lithium aluminum oxide (I4$_{1}$/amd)
functional: HSE06, on the structure from r2SCAN
electronic permittivity in HSE06: 2.99

Ga$_{4}$In$_{6}$Sc$_{2}$Bi$_{4}$O$_{21}$ (Cm), (13-2) face
functional: r²SCAN
surface energy: 0.87 J/m2

brannerite-type zinc metavanadate (C2/m)
functional: r²SCAN
volume: 11.1 Å³/atom
experimental value: ZnV2O6 (C2): volume = 11.07 Å³/atom (diffraction)

hafnium tantalum tungsten boride HfTaWB$_{2}$ (P4$_{2}$/mnm)
functional: r²SCAN
volume: 12.7 Å³/atom

InCd$_{2}$SbS$_{2}$ (Imm2), (010) face
functional: r²SCAN
ionization potential: 4.96 eV

calcium indium telluride CaInTe$_{2}$ (P-3m1)
functional: vdW-DF-cx
volume: 30.8 Å³/atom

Bi$_{4}$Ta$_{20}$Y$_{4}$Sb$_{7}$O$_{4}$ (C2/m)
functional: r2SCAN+rVV10
formation energy: -0.79 eV/atom

titanium aluminum carbide TiAl$_{4}$C$_{4}$ (P-3m1)
functional: r²SCAN
shear modulus: 126 GPa
Young's modulus: 310 GPa

nickel oxide Ni$_{7}$O$_{8}$ (Fm-3m)
functional: r2SCAN+U
formation energy: -1.17 eV/atom

defect chalcopyrite Al$_{2}$CdTe$_{4}$ (I-4)
functional: r2SCAN+rVV10
bulk modulus: 33 GPa

Zn2InPS2 (Imm2)
functional: r2SCAN+rVV10
calculated band gap: 1.74 eV

GaRbCs$_{2}$OS$_{2}$ (P2$_{1}$/c), (10-1) face
functional: r²SCAN
surface energy: 0.22 J/m2

Pt2ZrO4 (I41/a), (001) surface
functional: r²SCAN
work function: 6.02 eV

calcium hafnium antimonide CaHfSb (P4/nmm), (001) face
functional: r²SCAN
surface energy: 0.45 J/m2

intermetallic Ba$_{4}$Au$_{2}$Sn$_{21}$ (Fmm2)
functional: r²SCAN
energy above competing phases: 48 meV/atom
states at Fermi level: 0.35 per eV per atom

Sn$_{2}$Rh$_{3}$Zr$_{3}$Li$_{3}$Si (Imm2)
functional: r2SCAN+rVV10
bulk modulus: 142 GPa

HgBaKSbO$_{6}$ (I-4m2)
functional: r2SCAN+rVV10
volume: 14.3 Å³/atom

Zn$_{2}$IBr$_{5}$ (C2), (110) face
functional: r²SCAN
surface energy: 0.17 J/m2

Sc3Ga4O10 (R-3m)
functional: r²SCAN
formation energy: -2.73 eV/atom

scandium hafnium sulfide Sc$_{2}$HfS$_{4}$ (C2/m)
functional: r2SCAN, from the optical spectrum
plasma energy of the free electrons: 4.28 eV

InCdPS (R3m)
functional: HSE06
calculated least direct gap: 1.53 eV

SnMg$_{2}$GeN$_{4}$ (Pmn2$_{1}$), (120) face
functional: r²SCAN
surface energy: 1.69 J/m2

LaPd2O3 (Pmmn)
functional: r²SCAN
bulk modulus: 98 GPa

In$_{4}$ZnLi$_{2}$Se$_{4}$S$_{2}$ (P-3m1)
functional: r2SCAN+rVV10
magnetic moment: 0.00 μB/atom

InP$_{10}$N$_{17}$ (Cm)
functional: HSE06
magnetic moment: 0.00 μB/atom

intermetallic LiPtGa (P-3m1), spin-orbit: if heavy
functional: Ziman's formula (on r2SCAN's electron-phonon coupling, with PBEsol's spin-orbit correction)
rise of the phonon-limited resistivity with temperature at 300 K in r2SCAN, with any correction for spin-orbit coupling: 0.358 % per K

intermetallic TiIr$_{2}$Zn (Fm-3m)
functional: r²SCAN
density: 14.70 g/cm³
energy above competing phases: -114 meV/atom
cohesive energy: 5.90 eV/atom
states at Fermi level: 0.08 per eV per atom

cesium cadmium tin telluride Cs$_{2}$CdSnTe$_{4}$ (C2/c)
functional: HSE06
calculated least direct gap: 1.42 eV
density: 4.66 g/cm³
energy above competing phases: -5 meV/atom

intermetallic NiCuAl$_{4}$ (P4/mmm), (312) face, treated as non-magnetic
functional: r²SCAN
work function: 4.10 eV

Be$_{2}$SiS$_{4}$ (P-42m)
functional: r2SCAN+rVV10
density: 2.37 g/cm³
energy above competing phases: 20 meV/atom
cohesive energy: 4.56 eV/atom

calcium cobalt titanium oxide CaCo$_{3}$Ti$_{4}$O$_{12}$ (Im-3)
functional: r2SCAN+U
remark: without LO-TO splitting
highest zone-center phonon: 755 cm-1

aluminum hafnium nitride AlHf$_{6}$N$_{4}$ (P6$_{3}$/mmc)
functional: r²SCAN
magnetic moment: 0.00 μB/atom